r²SCAN predicts that Ba2LaNbO6 [C2/m, monoclinic] (+1.5% equibiaxial strain in (010), other strain components zero) has a mean distance to the nearest neighbour of 2.204 Å, a shortest distance from La to its first shell of neighbours of 2.403 Å and a longest distance from La to its first shell of neighbours of 2.429 Å.
GW (G₀W₀@PBEsol) gives Bi2Te3 [R-3m, rhombohedral] (+1.5% biaxial strain parallel to (0001)) a calculated band gap of 0.37 eV. In the lab, unstrained Bi2Te3 (tetradymite-type, R-3m) shows a band gap of 0.13 eV (300 K).
GGA-PBE predicts that TaWCSi [R3m, rhombohedral] (-1% biaxial strain parallel to (0001)) has a density of states within about 0.2 eV of the Fermi level of 0.721 states/eV per atom, a mean Fermi velocity of 4.183 10⁵ m/s, an energy relative to the unstrained cell of 2.109 meV/atom and a mean in-plane stress, positive in tension of -2.052 GPa.
LDA predicts that In6AlAs7 [I-4m2, tetragonal] has a formation energy of -0.23 eV/atom.
SCAN gives Ta2ZnSi [Pmmm, orthorhombic] a density of states within about 0.2 eV of the Fermi level of 0.413 states/eV per atom.
PBE+D3(BJ) predicts that TaWS2Se2 [P3m1, trigonal] has a density of states within about 0.2 eV of the Fermi level of 0.432 states/eV per atom.
optB88-vdW gives NiFe [P-6m2, hexagonal] a volume of 11.2 Å³/atom. As measured, NiFe (P4/mmm) has a volume of 11.49 Å³/atom (diffraction).
PBE+U gives RbMgCrF7 [Cmcm, orthorhombic] a lattice constant a of 6.300 Å, a lattice constant b of 10.78 Å and a lattice constant c of 7.874 Å.
GW (G₀W₀@PBE) predicts that 2H-WSe2 (+0.5% biaxial strain parallel to (0001)) (remark: doubtful) has a calculated band gap of 1.24 eV. Experiment gives unstrained WSe2 (P63/mmc) a band gap of 1.25 eV (an indirect gap, at an unstated temperature).
Stillinger-Weber (force field) gives Cd6SeSTe4 [P3] (-2.4% uniaxial strain along [1-100]) a volume of 30.9 Å³/atom.
MACE-MPA-0 (machine-learned potential) predicts that Sr2PbTiO6 [P4/mmm, tetragonal] (remark: without LO-TO splitting) has a highest zone-center phonon of 715 cm-1.
GGA-PBEsol gives Ni2AgSn [Fm-3m] (+3% uniaxial strain along [111], other dimensions held) a density of states within about 0.2 eV of the Fermi level of 0.572 states/eV per atom, a mean Fermi velocity of 6.072 10⁵ m/s, an energy relative to the unstrained cell of 9.027 meV/atom and a uniaxial stress, positive in tension of 6.520 GPa.
LDA gives Ba2AlNbO6 [P4/mmm] (remark: doubtful: it includes the strain energy of another functional's geometry) a formation energy of -3.28 eV/atom.
GGA-PBEsol gives Lu2CoRu5B4 [Cmmm, orthorhombic] (+2% equibiaxial strain in (010), other strain components zero) a mean distance to the nearest neighbour of 2.305 Å, a shortest distance from Co to its first shell of neighbours of 2.133 Å and a longest distance from Co to its first shell of neighbours of 2.133 Å.
GGA-PBEsol predicts that Li2AgCd [F-43m, cubic] has a formation energy of -0.23 eV/atom.
PBE0@PBE gives SnSiO4 [Cmmm, orthorhombic] (strained +4.5% in shear between [010] and [100]) a calculated band gap of 4.77 eV.
rev-vdW-DF2 gives Ge2SSe [P21/m] a volume of 22.2 Å³/atom.
BLYP gives TaRhRu2 [P4/mmm, tetragonal] a density of states within about 0.2 eV of the Fermi level of 0.947 states/eV per atom and a mean Fermi velocity of 4.820 10⁵ m/s.
GGA-PBEsol predicts that Zr2TiPtSi4 [Pm] (+1% biaxial strain in the (100) plane) has a calculated band gap of 0.00 eV.
PET-OMat-S (machine-learned potential) predicts that KHAs2O6 [P2_1/c, monoclinic] (+3.6% biaxial strain parallel to (100)) has a volume of 14.7 Å³/atom. Experiment gives unstrained KHAs2O6 (P21/c) a volume of 13.29 Å³/atom (293 K, diffraction).
MACE-MPA-0 (machine-learned potential) gives NaAs [P4/mmm] an elastic constant C44 of 15.34 GPa, a Poisson's ratio (Hill average) of 0.279, a longitudinal speed of sound in a polycrystal of 4.270 km/s, a transverse speed of sound in a polycrystal of 2.366 km/s and an elastic Debye temperature of 285.8 K.
RPBE+D3 gives InGa2N2Sb [Imm2, orthorhombic] (+2% biaxial strain parallel to (001)) a density of states within about 0.2 eV of the Fermi level of 0.201 states/eV per atom.
rVV10 predicts that In2ScAl2N5 [R3m, rhombohedral] has a calculated smallest direct gap of 0.937 eV.
PET-OMat-S+D3(BJ) (machine-learned potential) predicts that Cs3La3Si2Cl4 [Cc] has a shear modulus (Hill average) of 7.31 GPa and a Young's modulus (Hill average) of 19.59 GPa.